{"compound": "tetragonal CaCs2Cl2I2", "space_group": "I4/mmm", "method": "DFT (r2SCAN)", "directionally averaged hole effective mass (harmonic mean) [m_e]": 1.309}
{"compound": "trigonal BiCaAsO6", "space_group": "P312", "system": "-1% equibiaxial strain in (11-20)", "method": "DFT-PBEsol", "V/N [A^3/atom]": 12.9}
{"compound": "hexagonal CaP", "space_group": "P-62m", "method": "PET-MAD-S 1.6 (machine-learned potential)", "direction-averaged lattice contribution to the thermal conductivity at 300 K [W/m·K]": 7.688, "κ_lat ⊥ c at 300 K [W/m·K]": 7.567, "c-axis κ_lat at 300 K [W/m·K]": 7.931, "average lattice thermal conductivity of the isotopically pure crystal at 300 K [W/m·K]": 7.824}
{"compound": "tetragonal InCuSc2", "space_group": "P4/mmm", "system": "at 1 GPa", "method": "DFT-PBEsol", "V/N [A^3/atom]": 18.9}
{"compound": "orthorhombic AlZn2PdPt2Ti3", "space_group": "Amm2", "method": "DFT-PBEsol", "DOS within ~0.2 eV of EF [states/eV per atom]": 0.586, "G_Hill [GPa]": 81.01, "VRH Young's modulus [GPa]": 210.1, "isotropic Poisson ratio (VRH)": 0.296, "aggregate compressional wave velocity VP [km s⁻¹]": 5.292, "isotropic aggregate VS [km s⁻¹]": 2.847}
{"compound": "rhombohedral Sb", "method": "LDA (VWN)", "DOS within ~0.2 eV of EF [states/eV per atom]": 0.071}
{"compound": "tetragonal In2ScYN4", "space_group": "P4/mmm", "method": "PET-OMat-S (machine-learned potential)", "V/N [A^3/atom]": 13.2}
{"compound": "hexagonal PtS2", "space_group": "P6_3mc", "system": "constrained to the SnS2 lattice", "observed": "unstrained PtS2 (P-3m1): band gap 0.95 eV", "method": "HSE06+D3(BJ)", "calculated energy gap [eV]": 1.80}
{"compound": "trigonal Ga4InBAs6", "space_group": "P3m1", "method": "DFT (LDA)", "V/N [A^3/atom]": 21.6}
{"compound": "trigonal ZnMgS2", "space_group": "P3m1", "system": "+2.4% equibiaxial strain in (0001)", "method": "WC", "calculated min. direct gap [eV]": 2.316}
{"compound": "tetragonal AlCoTi", "space_group": "I4mm", "method": "DFT-PBEsol", "direction-averaged ρλ [10⁻¹⁶ Ω m²]": 12.61, "in-plane ρ0 × λ (⊥ c) [10⁻¹⁶ Ω m²]": 12.40, "c-axis resistivity–mean free path product [10⁻¹⁶ Ω m²]": 13.05, "isotropic Poisson ratio (VRH)": 0.291, "aggregate compressional wave velocity VP [km s⁻¹]": 6.763, "isotropic aggregate VS [km s⁻¹]": 3.669}
{"compound": "rhombohedral SnKSb", "space_group": "R3m", "method": "vdW-DF2", "formation energy from the elements [eV/atom]": -0.45}
{"compound": "Sc3Hf2AlRh6", "space_group": "Immm", "system": "-2.4% biaxial strain in the (010) plane", "method": "DFT-PBEsol", "lowest optical phonon frequency at Γ (imaginary shown as negative) [cm^-1]": 92.82}
{"compound": "orthorhombic CoGe2", "space_group": "Pnnm", "method": "HSE12s", "lowest optical phonon frequency at Γ (imaginary shown as negative) [cm^-1]": 83.89}
{"compound": "zinc-blende CdS", "space_group": "F-43m", "system": "+6.75% shear strain between [001] and [110]", "observed": "CdS (F-43m): highest zone-centre phonon 246 cm⁻¹ (film, 4.1 nm, 100 K, in situ resonant Raman)", "method": "DFT-PBEsol", "remark": "without LO-TO splitting", "highest phonon wavenumber at q = 0 (without LO–TO splitting) [cm^-1]": 233}
{"compound": "triclinic AlTlZnSeTe3", "space_group": "P1", "method": "DFT-PBEsol", "remark": "without LO-TO splitting", "highest phonon wavenumber at q = 0 (without LO–TO splitting) [cm^-1]": 331}